- HfInB [P-3m1]: r2SCAN+rVV10 volume 16.1 Å³/atom
- tetragonal YNi2P2 (yttrium nickel phosphide) [I4/mmm]: r²SCAN volume 13.9 Å³/atom
- orthorhombic AgAl6GaIn8O24 [Amm2]: r2SCANh volume 11.1 Å³/atom
- orthorhombic CuHf3InIr2Sb2 [Imm2]: r²SCAN volume 20.6 Å³/atom
- orthorhombic V5O12 (vanadium oxide) [Pmmn]: r²SCAN volume 12.4 Å³/atom
- triclinic Ag15Al7B8GdHO32 [P1]: r²SCAN volume 10.9 Å³/atom
- rhombohedral CsSc2PaS4 (cesium scandium protactinium sulfide) [R-3m]: GGA-PBEsol volume 21.3 Å³/atom
- ZnPt3O7 [R-3]: r²SCAN volume 12.0 Å³/atom
- AgBiTe2 [R-3m]: r2SCAN+rVV10 volume 29.0 Å³/atom; vs experiment: AgBiTe2 (P-3m1): volume = 29.89 Å³/atom (diffraction)
- tetragonal Ti3Pt4Sb4 (titanium platinum antimonide) [I-42m]: r2SCAN+rVV10 volume 21.1 Å³/atom
- UB6O12 [R-3]: r²SCAN volume 11.5 Å³/atom
- monoclinic C9F6NaSc7Ta4W [Cm]: r²SCAN volume 12.8 Å³/atom
- rhombohedral P3SiW [R3m]: r²SCAN volume 18.3 Å³/atom
- triclinic AsK3S22SbSm5Sr16 [P1]: r2SCAN+rVV10 volume 27.2 Å³/atom
- tetragonal V-Mo-Tc compound V4Mo3Tc [I4/mmm]: r²SCAN volume 14.1 Å³/atom
- MgZrN2 [I41/amd]: r²SCAN volume 11.4 Å³/atom